Relaxed structures from a DFT study of interstitial Cl in CdTe (F-43m)

They can include metastable forms and reference structures, such as a clean host or a free molecule. Learned potentials proposed many of the starting structures, and made any amorphous part.

A periodic cell (Cd27ClTe27, charge -1), relaxed in r2SCAN+rVV10:
55
Lattice="9.7754 0 -9.7754 0 9.7754 -9.7754 9.7754 9.7754 0" pbc="T T T"
Cd 9.783 9.783 -19.546
Te 14.659 14.681 -18.042
Te 11.4 11.406 -17.91
Te 17.922 17.925 -17.918
Cd 13.02 9.768 -16.27
Cd 16.247 13.102 -16.245
Cd 13.079 16.268 -16.213
Te 18.044 14.677 -14.659
Te 14.655 18.091 -14.657
Te 11.383 8.168 -14.632
Te 14.654 11.298 -14.643
Te 8.143 11.407 -14.641
Te 11.252 14.672 -14.646
Cl 14.648 14.69 -14.647
Cd 13.059 13.107 -13.053
Cd 16.209 16.26 -13.08
Cd 9.797 3.276 -13.013
Cd 13.012 6.542 -13.008
Cd 9.749 9.79 -12.976
Cd 16.283 9.763 -13.008
Te 11.377 4.913 -11.377
Te 8.095 8.12 -11.422
Te 14.633 8.168 -11.381
Te 4.884 11.412 -11.378
Te 11.4 11.424 -11.403
Te 17.921 11.403 -11.396
Te 8.137 14.655 -11.384
Te 11.4 17.919 -11.401
Te 14.648 14.668 -11.246
Cd 13.013 3.279 -9.788
Cd 16.292 6.549 -9.804
Cd 9.752 6.579 -9.753
Cd 6.532 9.784 -9.766
Cd 12.977 9.792 -9.75
Cd 9.758 13.017 -9.755
Cd 6.527 3.253 -9.737
Cd 3.236 6.542 -9.715
Te 8.139 4.899 -8.138
Te 11.414 8.126 -8.1
Te 4.883 8.161 -8.13
Te 8.116 11.417 -8.12
Te 14.644 11.402 -8.147
Te 11.385 14.653 -8.138
Cd 6.533 0.055 -6.528
Cd 3.253 3.267 -6.509
Cd 9.74 3.257 -6.517
Cd 0.035 6.546 -6.511
Cd 6.506 6.527 -6.506
Cd 9.764 9.789 -6.529
Te 4.868 4.895 -4.87
Te 8.131 8.159 -4.885
Te 11.381 11.411 -4.888
Cd 3.237 0.066 -3.235
Cd 6.506 3.27 -3.245
Cd 9.718 6.542 -3.234

A periodic cell (Cd27ClTe27, charge +1), relaxed in r2SCAN+rVV10 with forces of up to 0.14 eV/Å left:
55
Lattice="9.7754 0 -9.7754 0 9.7754 -9.7754 9.7754 9.7754 0" pbc="T T T"
Te 18.222 17.755 -18.224
Te 14.687 14.654 -17.882
Te 11.522 11.54 -17.807
Cd 16.575 19.504 -16.571
Cd 13.017 16.293 -16.268
Te 14.92 17.897 -14.927
Te 11.425 8.075 -14.692
Te 8.214 11.33 -14.748
Te 17.886 14.652 -14.684
Te 14.631 11.421 -14.626
Te 11.382 14.742 -14.57
Cd 9.815 9.731 -13.072
Cd 6.513 12.897 -13.117
Cd 6.501 6.529 -13.022
Cd 13.003 13.062 -12.989
Cl 12.549 17.658 -12.555
Te 17.807 11.546 -11.522
Te 11.426 4.885 -11.423
Te 8.174 8.114 -11.434
Te 14.69 8.076 -11.423
Te 11.425 11.332 -11.421
Te 4.92 11.367 -11.374
Te 8.066 14.421 -11.378
Te 14.569 14.759 -11.385
Te 10.7 17.64 -10.709
Cd 9.754 0.592 -9.755
Cd 6.445 3.373 -9.805
Cd 9.787 6.505 -9.785
Cd 6.537 9.691 -9.79
Cd 13.075 9.73 -9.804
Cd 9.762 12.873 -9.758
Cd 6.51 16.185 -9.828
Cd 3.186 6.406 -9.533
Te 8.156 4.879 -8.16
Te 11.435 8.108 -8.172
Te 14.754 11.331 -8.217
Te 4.875 8.119 -8.127
Te 8.111 11.298 -8.111
Te 11.381 14.423 -8.068
Cd 9.8 3.363 -6.45
Cd 6.52 6.479 -6.52
Cd 3.287 9.745 -6.473
Cd 9.791 9.688 -6.536
Cd 13.121 12.893 -6.516
Cd 6.515 12.979 -6.511
Cd 9.83 16.183 -6.508
Te 4.912 4.803 -4.915
Te 8.125 8.114 -4.876
Te 11.376 11.365 -4.924
Cd 3.71 0.311 -3.708
Cd 0.038 3.327 -3.31
Cd 3.302 6.471 -3.298
Cd 6.482 9.742 -3.278
Cd 9.534 6.391 -3.196
Cd 3.313 3.328 -0.028

A periodic cell (Cd27ClTe27, atomic moments summing to 0.7 μB), relaxed in r2SCAN+rVV10:
55
Lattice="9.7754 0 -9.7754 0 9.7754 -9.7754 9.7754 9.7754 0" pbc="T T T"
Te 11.394 11.372 -17.933
Te 14.758 14.481 -17.941
Te 17.911 17.879 -17.933
Cd 13.13 16.197 -16.36
Cd 6.55 9.757 -16.286
Cd 9.836 13.057 -16.283
Te 11.422 8.108 -14.659
Te 8.172 11.405 -14.688
Te 14.643 11.4 -14.675
Te 17.919 14.618 -14.687
Te 14.656 17.89 -14.714
Te 11.475 14.626 -14.641
Cd 9.781 9.755 -13.066
Cd 16.284 16.278 -13.076
Cd 13.01 19.493 -13.065
Cd 13.031 6.488 -13.006
Cd 6.511 12.995 -13.043
Cd 13.081 13.059 -13.033
Cd 16.085 9.945 -12.784
Te 11.405 4.756 -11.481
Te 11.366 11.457 -11.473
Te 8.149 8.115 -11.45
Te 4.879 11.332 -11.448
Te 8.146 14.628 -11.442
Te 14.699 14.659 -11.387
Te 11.36 17.888 -11.438
Te 14.614 8.102 -11.313
Te 17.914 11.461 -11.327
Cd 9.828 6.502 -9.884
Cd 6.483 9.708 -9.81
Cd 13.174 10.158 -9.847
Cd 3.268 12.982 -9.804
Cd 9.767 13.055 -9.78
Cd 6.528 16.217 -9.766
Cd 13.02 16.296 -9.818
Cd 6.633 3.426 -9.682
Te 12.08 7.811 -8.856
Te 8.185 11.29 -8.217
Te 11.395 14.662 -8.165
Te 8.245 5.018 -8.069
Te 4.86 8.111 -8.15
Te 14.78 11.528 -8.076
Cd 3.229 3.301 -6.509
Cd 6.496 6.564 -6.46
Cd 3.248 9.767 -6.519
Cd 6.606 12.916 -6.534
Cd 9.773 16.286 -6.511
Cl 10.384 7.669 -6.443
Cd 9.365 9.93 -6.128
Te 4.881 4.86 -4.872
Te 11.415 11.364 -4.921
Te 7.776 8.177 -4.549
Cd 9.746 6.526 -3.35
Cd 9.763 12.971 -3.308
Cd 9.759 9.754 -0.005

A periodic cell (Cd27ClTe27, atomic moments summing to 0.6 μB), relaxed in r2SCAN+rVV10:
55
Lattice="9.7754 0 -9.7754 0 9.7754 -9.7754 9.7754 9.7754 0" pbc="T T T"
Cd 9.761 9.77 -19.462
Te 11.42 11.428 -17.928
Te 14.76 14.546 -17.892
Te 17.926 17.868 -17.886
Cd 6.528 9.768 -16.288
Cd 12.949 9.758 -16.268
Cd 13.121 16.24 -16.348
Te 11.365 8.083 -14.664
Te 8.167 11.389 -14.679
Te 17.901 14.579 -14.651
Te 11.365 14.74 -14.697
Te 14.69 17.872 -14.68
Te 14.352 11.545 -14.643
Cd 3.32 9.764 -13.06
Cd 6.539 13.017 -13.052
Cd 9.775 9.762 -13.036
Cd 16.295 16.245 -13.042
Cd 12.867 13.192 -12.948
Cd 9.827 16.273 -12.858
Cd 15.957 10.289 -12.716
Te 11.389 4.778 -11.49
Te 14.772 8.072 -11.507
Te 8.155 8.09 -11.433
Te 4.9 11.394 -11.417
Te 11.409 11.362 -11.396
Te 8.138 14.622 -11.384
Te 14.62 14.705 -11.362
Te 11.418 17.989 -11.366
Te 17.91 11.523 -11.13
Cd 9.829 6.467 -9.856
Cd 13.159 9.741 -9.891
Cd 6.538 9.756 -9.836
Cd 9.799 13.019 -9.786
Cd 3.232 6.575 -9.722
Cd 6.528 16.26 -9.734
Cd 6.446 3.394 -9.634
Te 11.573 8.051 -8.315
Te 8.198 11.335 -8.243
Te 8.182 4.943 -8.125
Te 4.875 8.207 -8.13
Te 14.661 11.367 -8.149
Te 11.411 14.638 -8.145
Cd 9.974 9.737 -6.717
Cd 6.398 6.494 -6.553
Cd 9.787 3.266 -6.523
Cd 13.048 13.012 -6.524
Cd 9.749 16.21 -6.492
Cd 6.577 12.814 -6.436
Te 8.53 7.71 -5.234
Te 4.881 4.851 -4.884
Te 11.478 11.339 -4.931
Cl 7.962 10.618 -4.776
Cd 3.233 6.485 -3.267
Cd 9.709 12.855 -3.304
Cd 3.286 3.295 -0.015

A periodic cell (Cd27ClTe27, charge +1), relaxed in r2SCAN+rVV10 with forces of up to 0.11 eV/Å left:
55
Lattice="9.7754 0 -9.7754 0 9.7754 -9.7754 9.7754 9.7754 0" pbc="T T T"
Te 14.717 14.639 -17.884
Te 17.862 17.694 -17.889
Te 10.605 11.149 -17.097
Cd 16.29 19.423 -16.33
Cd 12.995 9.734 -16.068
Te 8.428 11.227 -14.914
Te 11.441 7.943 -14.582
Te 14.669 11.431 -14.625
Te 17.929 14.58 -14.626
Te 14.701 17.904 -14.597
Te 11.532 14.841 -14.499
Cd 6.809 13.027 -13.262
Cd 9.864 9.654 -13.006
Cd 3.286 9.799 -12.99
Cd 16.319 9.794 -13.021
Cd 13.07 13.034 -12.955
Cd 16.326 16.236 -13.014
Te 5.18 11.392 -11.631
Te 8.253 14.622 -11.464
Te 11.414 4.853 -11.42
Te 8.143 8.131 -11.408
Te 14.719 8.103 -11.415
Te 11.444 11.343 -11.414
Te 17.917 11.422 -11.367
Te 14.649 14.707 -11.344
Te 11.41 18.058 -11.267
Cd 6.525 16.173 -9.855
Cd 9.851 6.586 -9.814
Cd 13.105 9.758 -9.788
Cd 9.851 13.016 -9.791
Cd 16.266 13.035 -9.759
Cd 3.253 6.582 -9.708
Cd 19.322 9.706 -9.673
Cd 6.56 9.797 -9.745
Cl 2.771 11.128 -9.162
Te 8.042 5.071 -8.237
Te 11.462 8.148 -8.151
Te 8.216 11.395 -8.152
Te 4.832 8.273 -8.107
Te 14.716 11.352 -8.131
Te 11.459 14.617 -8.141
Cd 3.327 3.241 -6.516
Cd 13.106 6.582 -6.523
Cd 6.472 6.675 -6.51
Cd 9.831 9.776 -6.516
Cd 6.566 12.978 -6.522
Cd 9.804 16.179 -6.484
Cd 9.753 3.92 -6.447
Te 5.008 4.846 -4.932
Te 8.185 8.183 -4.871
Te 11.467 11.381 -4.893
Cd 9.82 12.966 -3.267
Cd 3.379 6.404 -3.224
Cd 9.827 6.686 -3.144
Cd 3.698 3.522 -0.388

A periodic cell (Cd27ClTe27, charge +1), relaxed in r2SCAN+rVV10 with forces of up to 0.13 eV/Å left:
55
Lattice="9.7754 0 -9.7754 0 9.7754 -9.7754 9.7754 9.7754 0" pbc="T T T"
Te 17.79 17.668 -17.864
Te 14.655 14.627 -17.84
Te 10.686 11.156 -17.263
Cd 16.255 19.463 -16.32
Cd 12.926 9.691 -16.032
Te 8.399 11.264 -14.919
Te 11.356 7.932 -14.554
Te 14.625 11.394 -14.625
Te 17.875 14.571 -14.592
Te 14.654 17.925 -14.6
Te 11.476 14.795 -14.54
Cd 6.763 12.994 -13.312
Cd 9.793 9.683 -12.989
Cd 16.286 9.769 -13.018
Cd 13.021 13.018 -12.978
Cd 16.261 16.25 -13.008
Te 5.09 11.431 -11.676
Te 8.162 14.6 -11.486
Te 11.336 4.902 -11.42
Te 14.665 8.088 -11.414
Te 8.055 8.164 -11.399
Te 11.389 11.351 -11.408
Te 14.6 14.683 -11.356
Te 17.887 11.383 -11.349
Te 11.341 17.993 -11.32
Cd 9.757 6.617 -9.801
Cd 13.04 9.74 -9.793
Cd 6.445 9.841 -9.77
Cd 9.771 13.022 -9.803
Cd 16.214 13.009 -9.774
Cd 6.464 16.152 -9.844
Cd 3.189 6.549 -9.738
Cd 19.272 9.615 -9.693
Cl 2.637 11.183 -9.392
Te 7.987 5.037 -8.25
Te 8.138 11.391 -8.17
Te 11.389 8.156 -8.142
Te 4.73 8.286 -8.141
Te 14.653 11.343 -8.138
Te 11.393 14.608 -8.149
Cd 6.392 6.67 -6.567
Cd 9.671 3.844 -6.454
Cd 13.045 6.601 -6.514
Cd 9.749 9.791 -6.513
Cd 6.531 12.966 -6.496
Cd 13.042 13.013 -6.526
Cd 9.747 16.152 -6.472
Te 4.955 4.841 -4.956
Te 8.112 8.151 -4.904
Te 11.396 11.391 -4.898
Cd 3.337 6.4 -3.247
Cd 9.749 6.629 -3.195
Cd 12.978 9.791 -3.232
Cd 9.775 12.957 -3.228
Cd 3.686 3.633 -0.433

A periodic cell (Cd27ClTe27, atomic moments summing to 0.7 μB), relaxed in r2SCAN+rVV10:
55
Lattice="9.7754 0 -9.7754 0 9.7754 -9.7754 9.7754 9.7754 0" pbc="T T T"
Te 17.912 17.822 -18.001
Te 11.336 11.374 -17.853
Te 14.64 14.708 -17.888
Cd 13.132 16.43 -16.225
Te 8.763 11.013 -15.346
Te 11.512 7.954 -14.736
Te 14.642 11.364 -14.715
Te 17.909 14.616 -14.723
Te 11.492 14.769 -14.613
Te 14.746 18.032 -14.591
Cd 9.903 9.613 -13.091
Cd 13.055 13.003 -13.058
Cd 16.336 16.263 -13.058
Cl 7.444 11.131 -12.704
Te 11.384 4.865 -11.455
Te 14.641 8.099 -11.461
Te 11.397 11.362 -11.479
Te 8.214 8.036 -11.417
Te 17.91 11.365 -11.427
Te 14.666 14.648 -11.446
Te 8.149 14.695 -11.44
Te 11.393 17.912 -11.412
Te 4.525 11.429 -11.145
Cd 6.525 9.796 -9.959
Cd 9.736 12.987 -9.864
Cd 9.828 6.498 -9.778
Cd 13.011 9.752 -9.837
Cd 16.281 13.013 -9.818
Cd 13.032 16.277 -9.806
Cd 12.83 3.394 -9.577
Te 8.105 4.912 -8.215
Te 4.907 8.141 -8.236
Te 8.098 11.376 -8.231
Te 14.643 11.371 -8.21
Te 11.391 14.594 -8.238
Te 11.428 8.129 -8.146
Cd 9.865 3.578 -6.556
Cd 6.5 6.549 -6.57
Cd 3.267 9.707 -6.562
Cd 9.744 9.785 -6.6
Cd 16.289 9.752 -6.632
Cd 6.49 13.005 -6.569
Cd 12.983 12.98 -6.582
Cd 9.779 16.234 -6.587
Te 4.927 4.776 -4.996
Te 8.122 8.154 -4.946
Te 11.357 11.379 -4.934
Cd 3.21 0.052 -3.253
Cd 3.338 6.393 -3.313
Cd 9.744 6.588 -3.285
Cd 6.493 9.767 -3.287
Cd 9.742 13.016 -3.284
Cd 6.088 3.481 -2.863
Cd 6.491 6.497 -0.048
Cd 9.763 9.762 -0.001

A periodic cell (Cd27ClTe27, atomic moments summing to 0.7 μB), relaxed in r2SCAN+rVV10 with forces of up to 0.13 eV/Å left:
55
Lattice="9.7754 0 -9.7754 0 9.7754 -9.7754 9.7754 9.7754 0" pbc="T T T"
Te 17.947 17.762 -18.027
Te 11.347 11.413 -17.893
Te 14.661 14.694 -17.895
Cd 16.354 19.482 -16.397
Cd 16.263 13.059 -16.258
Te 8.968 10.92 -15.416
Te 11.505 8.009 -14.658
Te 14.635 11.379 -14.675
Te 17.927 14.663 -14.659
Te 14.672 17.94 -14.702
Te 11.466 14.741 -14.611
Cl 6.651 11.054 -13.636
Cd 6.524 6.561 -13.067
Cd 9.757 3.273 -13.004
Cd 9.9 9.736 -13.042
Cd 3.305 9.793 -13.023
Cd 16.262 9.8 -13.006
Cd 13.051 13.028 -13.025
Te 8.103 8.249 -11.456
Te 8.193 14.574 -11.451
Te 11.344 4.948 -11.399
Te 14.679 8.116 -11.381
Te 11.442 11.386 -11.387
Te 17.93 11.38 -11.384
Te 14.695 14.669 -11.43
Te 11.427 17.896 -11.411
Te 4.576 11.403 -11.083
Cd 9.724 6.652 -9.833
Cd 6.491 9.826 -9.751
Cd 16.3 13.037 -9.789
Cd 6.546 16.196 -9.848
Cd 13.048 16.265 -9.784
Cd 9.792 19.51 -9.772
Cd 13.068 9.769 -9.74
Cd 9.787 12.994 -9.749
Cd 12.844 3.427 -9.61
Te 8.089 4.998 -8.216
Te 4.873 8.132 -8.152
Te 11.442 14.605 -8.155
Te 11.381 8.169 -8.139
Te 8.124 11.414 -8.114
Te 14.706 11.4 -8.133
Cd 9.802 3.601 -6.563
Cd 3.272 3.225 -6.489
Cd 6.516 6.588 -6.491
Cd 13.048 6.583 -6.52
Cd 3.225 9.757 -6.53
Cd 9.782 9.818 -6.494
Cd 9.817 16.261 -6.531
Te 4.905 4.878 -4.912
Te 8.139 8.181 -4.866
Te 11.408 11.408 -4.843
Cd 9.756 6.56 -3.251
Cd 3.321 6.47 -3.234
Cd 6.06 3.473 -2.827

A periodic cell (Cd27ClTe27, atomic moments summing to 0.7 μB), relaxed in r2SCAN+rVV10:
55
Lattice="9.7754 0 -9.7754 0 9.7754 -9.7754 9.7754 9.7754 0" pbc="T T T"
Te 17.983 17.891 -17.977
Te 11.474 11.471 -17.858
Te 14.68 14.626 -17.907
Cd 13.086 16.323 -16.272
Te 15 17.952 -15.008
Te 11.407 8.089 -14.692
Te 8.22 11.429 -14.678
Te 17.911 14.625 -14.678
Te 14.642 11.396 -14.639
Te 11.419 14.709 -14.645
Cd 9.812 9.758 -13.063
Cd 16.276 16.328 -13.093
Cd 6.464 12.925 -13.049
Cd 13.02 13.065 -13.014
Cd 9.673 16.212 -12.999
Cl 12.723 17.445 -12.715
Te 17.864 11.47 -11.473
Te 11.429 4.885 -11.424
Te 8.165 8.117 -11.447
Te 14.696 8.089 -11.404
Te 4.869 11.324 -11.373
Te 11.415 11.376 -11.413
Te 8.051 14.483 -11.407
Te 14.647 14.715 -11.422
Te 10.634 17.439 -10.639
Cd 6.491 3.344 -9.828
Cd 9.789 6.522 -9.789
Cd 6.532 9.698 -9.785
Cd 13.068 9.758 -9.807
Cd 9.757 12.971 -9.758
Cd 6.547 16.23 -9.771
Cd 9.74 0.33 -9.734
Cd 13 16.218 -9.676
Te 8.163 4.878 -8.167
Te 11.444 8.116 -8.169
Te 14.68 11.43 -8.22
Te 4.875 8.104 -8.137
Te 8.131 11.314 -8.134
Te 11.408 14.483 -8.058
Cd 6.734 0.176 -6.731
Cd 9.823 3.344 -6.491
Cd 6.519 6.477 -6.522
Cd 9.783 9.696 -6.533
Cd 3.274 9.75 -6.495
Cd 13.046 12.921 -6.466
Cd 6.521 12.981 -6.516
Cd 9.782 16.228 -6.54
Te 4.894 4.818 -4.901
Te 8.134 8.1 -4.879
Te 11.369 11.32 -4.871
Cd 3.657 0.171 -3.657
Cd 0.031 3.29 -3.278
Cd 3.298 6.504 -3.289
Cd 6.505 9.749 -3.268
Cd 3.284 3.289 -0.022

A periodic cell (Cd64ClTe64, charge -1), relaxed in r2SCAN+rVV10:
129
Lattice="-13.0339 0 13.0339 0 13.0339 13.0339 -13.0339 13.0339 0" pbc="T T T"
Cd -6.495 6.499 0.045
Cd -9.795 9.795 0.054
Cd -6.512 3.26 3.25
Cd -13.035 9.781 3.254
Te -4.882 4.886 4.883
Te -8.145 8.142 4.884
Te -11.402 11.406 4.885
Te -14.658 14.663 4.878
Cd -6.491 0.056 6.491
Cd -3.25 3.26 6.512
Cd -6.514 6.516 6.513
Cd -0.045 6.5 6.497
Cd -16.235 9.794 6.499
Cd -9.774 9.777 6.515
Cd -13.032 13.043 6.514
Cd -9.785 16.25 6.508
Te -8.144 4.882 8.144
Te -11.404 8.142 8.145
Te -4.883 8.142 8.145
Te -8.142 11.403 8.146
Te -14.646 11.426 8.152
Te -17.896 14.677 8.15
Te -11.421 14.652 8.156
Te -14.672 17.902 8.152
Cd -9.794 0.064 9.791
Cd -16.241 6.509 9.787
Cd -9.775 6.515 9.775
Cd -13.037 9.778 9.774
Cd -6.514 9.776 9.776
Cd -0.056 9.795 9.793
Cd -16.306 13.022 9.791
Cd -9.776 13.039 9.776
Cd -6.504 16.248 9.79
Cd -19.548 16.288 9.773
Cd -13.025 16.304 9.795
Cd -16.287 19.549 9.775
Te -11.405 4.883 11.406
Te -8.145 8.142 11.406
Te -14.649 8.155 11.423
Te -17.947 11.38 11.378
Te -11.407 11.405 11.406
Te -4.883 11.406 11.404
Te -21.171 14.678 11.425
Te -14.666 14.659 11.405
Te -8.154 14.652 11.422
Te -17.92 17.916 11.403
Te -11.386 17.939 11.387
Te -14.677 21.17 11.425
Cd -13.036 6.519 13.036
Cd -16.306 9.799 13.019
Cd -9.776 9.779 13.037
Cd -3.254 9.781 13.036
Cd -19.535 13.022 13.018
Cd -13.039 13.038 13.038
Cd -6.513 13.042 13.033
Cd -22.809 16.295 13.039
Cd -16.292 16.289 13.036
Cd -9.795 16.304 13.025
Cd -13.025 19.534 13.024
Cd -19.547 19.55 13.037
Te -8.152 11.425 14.647
Te -17.899 21.172 14.648
Te -14.66 4.878 14.662
Te -17.901 8.152 14.672
Te -11.423 8.155 14.65
Te -21.173 11.424 14.676
Te -14.667 11.404 14.664
Te -24.444 14.661 14.661
Te -17.925 14.658 14.661
Te -11.405 14.659 14.665
Te -4.876 14.662 14.66
Te -21.17 17.904 14.652
Te -14.663 17.916 14.664
Te -8.151 17.901 14.672
Te -11.424 21.169 14.677
Te -14.658 24.446 14.659
Cd -9.789 6.508 16.242
Cd -6.498 9.796 16.236
Cd -16.286 6.519 16.286
Cd -19.55 9.776 16.283
Cd -13.022 9.8 16.304
Cd -22.807 13.043 16.291
Cd -16.293 13.039 16.29
Cd -9.792 13.024 16.305
Cd -26.054 16.305 16.299
Cd -19.533 16.306 16.302
Cd -13.037 16.289 16.291
Cd -16.302 19.536 16.301
Cd -9.774 19.549 16.285
Cd -16.296 26.062 16.297
Te -21.176 21.184 17.757
Te -14.672 8.152 17.902
Te -17.922 11.4 17.919
Te -11.378 11.38 17.946
Te -21.17 14.652 17.906
Te -14.663 14.658 17.922
Te -8.149 14.676 17.897
Te -24.427 17.923 17.925
Te -17.939 17.941 17.939
Te -11.401 17.916 17.919
Te -14.647 21.17 17.898
Te -17.918 24.433 17.921
Cd -16.286 9.778 19.547
Cd -19.547 13.04 19.548
Cd -13.021 13.023 19.532
Cd -16.302 16.306 19.532
Cd -9.774 16.287 19.546
Cd -13.036 19.55 19.546
Cd -19.596 19.613 19.595
Cd -22.751 22.764 19.613
Te -14.677 11.424 21.171
Te -17.904 14.652 21.171
Te -11.428 14.68 21.17
Te -21.176 17.772 21.182
Te -14.65 17.905 21.169
Te -24.606 21.181 21.182
Cl -21.182 21.194 21.182
Te -17.758 21.185 21.177
Te -21.178 24.619 21.178
Cd -19.617 22.763 22.75
Cd -16.291 13.043 22.808
Cd -13.04 16.295 22.809
Cd -22.764 19.614 22.764
Te -14.66 14.661 24.444
Te -17.919 17.924 24.43
Te -24.429 24.431 24.428
Te -21.181 21.18 24.608
Cd -16.297 16.304 26.056
Cd -26.052 26.059 26.052

A periodic cell (Cd64ClTe64, charge +1), relaxed in r2SCAN+rVV10:
129
Lattice="-13.0339 0 13.0339 0 13.0339 13.0339 -13.0339 13.0339 0" pbc="T T T"
Cd -9.85 9.645 0.255
Cd -3.07 0.008 3.072
Cd -6.439 3.235 3.215
Cd -9.675 6.361 3.341
Cd -6.527 9.793 3.271
Cd -9.763 13.024 3.314
Te -14.594 14.64 4.82
Te -4.858 4.883 4.858
Te -8.133 8.128 4.889
Te -11.405 11.377 4.884
Cd -6.255 0.03 6.257
Cd -3.215 3.236 6.441
Cd -13.002 6.522 6.49
Cd -6.498 6.492 6.499
Cd -16.282 9.759 6.528
Cd -9.759 9.759 6.519
Cd -3.271 9.794 6.528
Cd -13.01 13.027 6.516
Cd -6.531 13.062 6.532
Cd -9.787 16.329 6.547
Te -8.125 4.857 8.126
Te -11.395 8.14 8.14
Te -4.888 8.128 8.134
Te -14.647 11.399 8.13
Te -8.142 11.401 8.143
Te -17.87 14.666 8.093
Te -11.399 14.66 8.143
Te -14.628 17.886 8.083
Cd -9.352 0.304 9.353
Cd -13.012 3.36 9.734
Cd -3.342 6.359 9.676
Cd -9.737 6.515 9.739
Cd -19.523 16.261 9.743
Cd -16.289 6.554 9.756
Cd -0.259 9.641 9.847
Cd -19.587 9.816 9.785
Cd -13.019 9.777 9.769
Cd -6.518 9.759 9.76
Cd -16.272 13.035 9.751
Cd -9.769 13.031 9.771
Cd -3.311 13.024 9.765
Cd -13.037 16.282 9.769
Cd -6.545 16.327 9.788
Cd -9.803 19.586 9.803
Te -11.394 4.933 11.395
Te -8.139 8.14 11.396
Te -14.662 8.165 11.397
Te -17.904 11.409 11.388
Te -11.396 11.406 11.398
Te -4.883 11.377 11.406
Te -21.154 14.69 11.434
Te -14.659 14.653 11.399
Te -8.142 14.66 11.401
Te -17.939 17.854 11.415
Te -11.396 17.893 11.397
Te -14.796 20.942 11.427
Te -12.209 24.169 12.206
Cd -16.367 3.413 13.029
Cd -9.736 3.359 13.015
Cd -6.49 6.521 13.004
Cd -19.6 6.609 13.019
Cd -13.029 6.558 13.029
Cd -16.284 9.788 13.039
Cd -9.768 9.776 13.021
Cd -19.534 12.999 13.023
Cd -13.025 13.032 13.027
Cd -6.515 13.027 13.011
Cd -16.31 16.23 13.045
Cd -9.768 16.281 13.039
Cd -16.325 22.712 12.984
Cd -13.106 0.631 13.103
Cd -13.057 19.433 13.059
Te -14.426 24.303 14.426
Te -8.128 11.398 14.647
Te -4.818 14.639 14.595
Te -8.082 17.885 14.628
Te -14.663 4.941 14.663
Te -17.933 8.18 14.664
Te -11.396 8.165 14.664
Te -21.21 11.419 14.668
Te -14.663 11.422 14.664
Te -17.955 14.636 14.684
Te -11.396 14.653 14.661
Te -14.695 17.837 14.696
Te -21.143 17.963 14.676
Te -17.918 21.151 14.678
Te -24.34 14.839 14.791
Te -11.425 20.945 14.796
Cd -16.295 6.568 16.295
Cd -9.755 6.553 16.29
Cd -13.038 9.788 16.284
Cd -6.528 9.759 16.283
Cd -16.304 13.023 16.305
Cd -9.749 13.033 16.273
Cd -13.043 16.229 16.311
Cd -19.557 16.296 16.304
Cd -16.295 19.506 16.295
Cd -12.984 22.713 16.325
Cd -13.028 3.411 16.365
Te -17.713 24.396 17.714
Te -14.664 8.181 17.934
Te -17.943 11.419 17.943
Te -11.386 11.409 17.905
Te -21.195 14.697 17.949
Te -8.092 14.664 17.87
Te -17.938 17.918 17.939
Te -11.413 17.855 17.938
Te -21.184 21.207 17.948
Te -14.677 21.151 17.918
Te -14.683 14.636 17.955
Te -24.412 18.019 17.981
Cd -13.02 12.999 19.535
Cd -9.74 16.263 19.521
Cd -13.018 6.608 19.599
Cd -9.784 9.816 19.588
Cd -16.303 16.295 19.558
Cd -19.556 19.56 19.557
Te -20.93 24.476 20.931
Te -14.675 17.965 21.143
Te -14.668 11.42 21.211
Te -17.947 14.695 21.197
Te -11.431 14.691 21.153
Te -21.202 17.967 21.204
Te -17.947 21.208 21.185
Te -24.47 21.27 21.263
Cl -23.407 24.185 23.396
Te -14.792 14.844 24.339
Te -17.982 18.021 24.412
Te -21.263 21.273 24.47
